YNiC2 [Amm2, No. 38] by LAK -> volume 12.5 Å3/atom
Na2In2SiS6 [Cc, No. 9] by hybrid DFT (HSE06) -> volume 25.6 Å3/atom; vs experiment: volume 24.43 Å³/atom (293 K, diffraction)
CaB4O7 [P21/c] by RPBE -> ΔEf -2.46 eV per atom; vs experiment: formation enthalpy -3360.3 kJ/mol (single crystal, 298 K)
scheelite-type PWO [I41/a, No. 88], r2SCAN-optimized structure by r²SCAN with independent particles and HSE06's gap, where absorption reaches 1 per μm (remark: by direct transitions alone, 0.12 eV above the indirect gap) -> calculated Eg,opt 4.55 eV; vs experiment: optical gap 4.2 eV (room-temperature reflectance maximum)
CaZn2 [Imma, No. 74] by revPBE+D3 -> orientation-averaged shear modulus G 28.2 GPa, Young's modulus (isotropic average) 71.7 GPa, Poisson coefficient ν in the isotropic approximation 0.270, elastic stiffness c11 121 GPa, elastic stiffness c12 13.7 GPa, elastic stiffness c13 34.4 GPa
rhombohedral vanadium(III) oxide by DFT (r2SCAN) -> volume 9.9 Å3/atom; vs experiment: volume 9.91 Å³/atom (diffraction)
vanadium aluminum carbide MAX phase by vdW-DF-cx -> orientation-averaged shear modulus G 138 GPa, Young's modulus (isotropic average) 331 GPa, Poisson coefficient ν in the isotropic approximation 0.196, elastic stiffness c11 352 GPa, elastic stiffness c12 78.0 GPa, elastic stiffness c13 109 GPa; vs experiment: shear modulus 116 GPa (polycrystal, ultrasonic speeds of sound), Young's modulus 277 GPa (polycrystal, ultrasonic speeds of sound), Poisson's ratio 0.2 (211 MAX phase)
titanite (calcium titanium silicate) [C2/c, No. 15] by HSE06+D3 -> volume 11.2 Å3/atom; vs experiment: volume 11.45 Å³/atom (diffraction)
LaTi2Al20 [Fd-3m, No. 227] by BEEF-vdW -> ΔEf -0.25 eV per atom
chromium arsenide [Pnma, No. 62] by LAK -> orientation-averaged shear modulus G 67.1 GPa, Young's modulus (isotropic average) 163 GPa, Poisson coefficient ν in the isotropic approximation 0.212, elastic stiffness c11 175 GPa, elastic stiffness c12 60.3 GPa, elastic stiffness c13 60.5 GPa
magnesium antimonide [P-3m1, No. 164] by r²SCAN+rVV10 -> energy of cohesion 2.69 eV per atom
Bi2Ge3O9 [P63/m] by rVV10 -> B0 54 GPa
tetragonal Fe2B [I4/mcm] by optB86b-vdW -> cell length a 5.023 angstrom, unit-cell edge length c 4.204 angstrom; vs experiment: a = 5.1, c = 4.24 Å (CuAl2 type (C16))
B2 RhGa [Pm-3m] by optB88-vdW -> volume 14.0 Å3/atom; vs experiment: volume 13.55 Å³/atom (diffraction)
orthorhombic silicon disulfide by HSE06+D3 -> cell length a 5.323 angstrom, lattice parameter b 9.516 angstrom, unit-cell edge length c 5.497 angstrom; vs experiment: a = 5.564 Å (structure determination, on the paper's own axes)
NaInSe2 [R-3m, No. 166] by B3LYP -> calculated min. direct gap 2.14 eV